Simulation summary

r²SCAN+rVV10 run on RuPd2NiSi4 (Pm) finished: density of electronic states g(E) within roughly 0.4 eV on either side of the Fermi level = 0.253 states/eV per atom
DFT (PBEsol) run on AuSnCo6In4 (P3m1, #156) finished: density of electronic states g(E) within roughly 0.4 eV on either side of the Fermi level = 1.077 states/eV per atom, spin polarization around the Fermi energy = -55.16 %, maximum spin magnetic moment on a single atom = 1.752 Bohr magnetons
r2SCAN meta-GGA run on BaIrRhO6 (P-31m, #162) finished: density of electronic states g(E) within roughly 0.4 eV on either side of the Fermi level = 0.566 states/eV per atom, spin polarization around the Fermi energy = -2.68 %, maximum spin magnetic moment on a single atom = 0.087 Bohr magnetons, relative energy E_rel (reference: P312 ordering) = 19.95 meV atom⁻¹
HLE17 run on Ni8AgAu3 (P-6m2, #187), on the lattice of Ni8AgIn3 finished: density of electronic states g(E) within roughly 0.4 eV on either side of the Fermi level = 1.356 states/eV per atom, spin polarization around the Fermi energy = -73.38 %, maximum spin magnetic moment on a single atom = 0.500 Bohr magnetons
TASK run on MgMoSe4 (P2/c, #13) finished: density of electronic states g(E) within roughly 0.4 eV on either side of the Fermi level = 0.276 states/eV per atom
r2SCAN meta-GGA run on Y3MnFeSb3O14 (R-3m, #166) finished: density of electronic states g(E) within roughly 0.4 eV on either side of the Fermi level = 0.131 states/eV per atom, spin polarization around the Fermi energy = -95.26 %, maximum spin magnetic moment on a single atom = 4.520 Bohr magnetons
r²SCAN+rVV10 run on VPt2SSe5 (P3m1), no spin finished: density of electronic states g(E) within roughly 0.4 eV on either side of the Fermi level = 0.491 states/eV per atom
LAK run on Ge3Si4C5 (P3m1) finished: density of electronic states g(E) within roughly 0.4 eV on either side of the Fermi level = 0.151 states/eV per atom
optB88-vdW run on ordered VPtSe2.5Te1.5 (P3m1, #156), on the lattice of Ta2Pt2Se5Te3 (remark: doubtful: the average over energy may be far from the value at the Fermi level itself, and can even change the other way) finished: density of electronic states g(E) within roughly 0.4 eV on either side of the Fermi level = 0.567 states/eV per atom
HISS run on V6Cr5In (Immm, #71) (remark: doubtful: the average over energy may be far from the value at the Fermi level itself, and can even change the other way) finished: density of electronic states g(E) within roughly 0.4 eV on either side of the Fermi level = 0.556 states/eV per atom
DFT (PBEsol) run on Ru2CuAl6 (C2/c) finished: density of electronic states g(E) within roughly 0.4 eV on either side of the Fermi level = 0.475 states/eV per atom, arithmetic mean of the Voigt and Reuss shear moduli = 32.22 GPa, isotropic Young's modulus in the Voigt–Reuss–Hill (VRH) scheme = 88.45 GPa, highest Γ-point phonon frequency of the simulation cell = 337.4 cm^-1, relative energy E_rel (reference: Immm ordering) = -0.593 meV atom⁻¹, Poisson's ratio from the Hill-averaged bulk and shear moduli = 0.372
DFT-LDA run on MnCu4In (F-43m, #216), spins parallel finished: density of electronic states g(E) within roughly 0.4 eV on either side of the Fermi level = 0.427 states/eV per atom, spin polarization around the Fermi energy = -9.45 %, maximum spin magnetic moment on a single atom = 3.577 Bohr magnetons; vs experimental value: MnCu4In (P63mc): ordered moment = 4.5 μB (for Mn, at 22 K, by neutron diffraction)